Simulation summary

## zinc-blende BeSe (space group F-43m), -2.4% biaxial strain in the (111) plane
GFN1-xTB (tight binding) results
remark: without LO-TO splitting
top zone-centre optical mode: 592 cm-1
measured: BeSe (F-43m): highest zone-centre phonon 501 cm⁻¹ (film, Raman scattering)

## monoclinic Ti₃NbAl₄ (space group C2/m, monoclinic)
GGA-PBEsol results
min. optical phonon freq. at Γ (imag. as negative): 142.1 cm-1
electron-phonon coupling strength λ: 0.433
mean free path of electrons at 300 K: 5.230 nm

## monoclinic ZrO₂ (zirconia) (space group C2/m, monoclinic)
SOGGA11 results
one-third of the trace of the high-frequency dielectric tensor: 4.005
polarization-averaged long-wavelength refractive index: 2.001
measured: ZrO2 (phase not stated): electronic permittivity 4.8 (from refractive index squared), refractive index 2.13

## Li2InAlSe3S (space group P1)
r²SCAN results
average volume per atom: 24 Å3/atom